[hybrid DFT (HSE06)] Nb₃TaSbN₃ (space group Cm): calculated band gap Eg = 0.0 eV
[WC] AgBS₂ (space group Cc), pressure: 4 GPa: calculated band gap Eg = 1.0 eV
[SCAN+rVV10] GaInTe₃ (space group Cmc2₁): calculated band gap Eg = 0.7 eV
[EV93] zinc-blende indium nitride: calculated band gap Eg = 0.0 eV [observed: band gap = 0.61 eV (zincblende, direct)]
[hybrid DFT (HSE06)] Zn₂HgMgS₄ (space group R3m), -2.4% equibiaxial strain in (0001): calculated band gap Eg = 1.9 eV
[HISS+SOC] Cd₂Sr₂BaO₅ (space group C2/m): calculated band gap Eg = 4.1 eV
[DSH] magnesium metasilicate post-perovskite (space group Cmcm): calculated band gap Eg = 8.7 eV [observed: MgSiO3 (enstatite, Pbca): band gap = 8.8 eV (300 K, normal-incidence specular reflectance)]
[DFT (LDA)] Sr2ZnO2Br2 (space group C2/m), -1% biaxial strain in the (100) plane: calculated band gap Eg = 3.8 eV
[evGW0@PBEsol] InAl₂B₂As₅ (space group Cm): calculated band gap Eg = 1.0 eV
[r²SCAN+rVV10] InMg₃Ni₂Rh₂ (space group Fmmm), +3% equibiaxial strain in (100): calculated band gap Eg = 0.0 eV
[TASK] Sr6AsN (space group C2/m), -1% uniaxial strain along [100]: calculated band gap Eg = 0.0 eV
[HISS+SOC] AgLi₂Y₃ (space group P4/mmm): calculated band gap Eg = 0.0 eV
[rVV10] SbNTe (space group P2₁/c), +3% (001) biaxial strain, out-of-plane dimension fixed: calculated band gap Eg = 0.8 eV
[hybrid DFT (HSE06)] wolframite-type ScNbO4 (space group P2/c): calculated band gap Eg = 5.2 eV [observed: band gap = 4.8 eV (monoclinic wolframite-type, powder, UV-vis diffuse reflectance)]
[DFT (LDA)] Cd₃PBrI₂ (space group Pm): calculated band gap Eg = 1.1 eV
[DFT (r2SCAN)] Hf2TiC3 (space group I4/mmm), on the lattice of Hf2ZrC3: calculated band gap Eg = 0.0 eV
[HISS+SOC] AlAu₂Mg (space group Cm): calculated band gap Eg = 0.0 eV
[DFT (r2SCAN)] Zr₃C₂ (space group P-3m1): calculated band gap Eg = 0.0 eV
[hybrid DFT (HSE06)] AgAcOTe (space group P4/nmm): calculated band gap Eg = 2.2 eV
[hybrid DFT (HSE06)] ZnMg₅Te₆ (space group P-31m): calculated band gap Eg = 0.5 eV
[hybrid DFT (HSE06)] CGe₆Si (space group P3m1): calculated band gap Eg = 0.0 eV
[evGW0@PBEsol] hexagonal molybdenum ditelluride: calculated band gap Eg = 1.0 eV [observed: band gap = 0.83 eV (2H hexagonal)]
[DFT (r2SCAN)] rhombohedral AlBiO₃, +0.8% equibiaxial strain in (11-20): calculated band gap Eg = 3.4 eV
[hybrid DFT (HSE06)] MoIr2Si2 (space group P-3m1): calculated band gap Eg = 0.0 eV